formula & symmetry & case & method & calculated minimum vertical band gap [eV] & measured \\
\hline
Ga₂AlP₃ & Imm2, #44 & shear strain of +6.75% between the [001] and [100] directions & HSE06@PBE & 2.422 & - \\
Pb₂SSe & P3m1, #156 & - & HSE06 & 1.629 & PbS0.5Se0.5 (alloy, Fm-3m): band gap 0.33 eV (300 K) \\
Hf₃ZrSe₈ & P4̄m2, #115 & - & HSE06@PBE & 0.993 & - \\
Pb2HfTiO6 & P4/mmm & at 4 GPa & HSE06 & 2.827 & - \\